| compound | symmetry | case | method | result | measured |
|---|---|---|---|---|---|
| triclinic copper manganese oxide CuMnO2 | P-1 | - | vdW-DF-cx | atomic volume 11.1 Å3/atom | CuMnO2 (C2/m): volume = 11.38 Å³/atom (diffraction) |
| tetragonal MgNd intermetallic | P4/mmm | - | PBEsol | density of states within about 0.4 eV of the Fermi energy 3.542 states/eV per atom; maximum atom-resolved spin moment 3.253 μB | MgNd (Pm-3m): ordered moment = 2.56 μB (for Nd, give or take 0.1, at 1.6 K, by neutron diffraction, on a powder) |
| Na2Al2SiSb | P4mm | - | PET-OMat-S (machine-learned potential) | atomic volume 24.1 Å3/atom | - |
| Ca2SO | P4/mmm | - | vdW-DF-C09 | average electron effective mass 0.38 mₑ | - |
| RhCo2Ag | P3m1 | - | PBEsol | magnetic moment per atom 0.96 μB per atom | - |
| rhombohedral yttrium scandium indium nitride Y3Sc3InN7 | R3m | - | PET-OMat-S (machine-learned potential) | ΔEf -1.53 eV per atom | - |
| trigonal titanium tungsten nitride TiWN2 | P-3m1 | at a pressure of 15 GPa | PBE | calculated band gap 0.00 eV | - |
| GePb2C3 | P3m1 | - | rev-vdW-DF2 | calculated band gap 0.00 eV | - |
| Ge2SiN4 | I-42d | - | LAK | average electron effective mass 0.31 mₑ | - |
| tetragonal cesium lead tin bromide Cs2PbSnBr6 | P4/m | - | PET-OMat-S+D3(BJ) (machine-learned potential) | lowest q = 0 optical phonon frequency ν_opt (minus sign if imaginary) -29.20 cm⁻¹ | - |
| tetragonal Ta3W2Pt5 intermetallic | P4/mmm | - | MACE-MPA-0 (machine-learned potential) | C44 160.3 GPa | - |
| GeSi2N4 | Pm | -1.5% biaxial strain in the (001) plane | MACE-MPA-0 (machine-learned potential) | atomic volume 11.0 Å3/atom | - |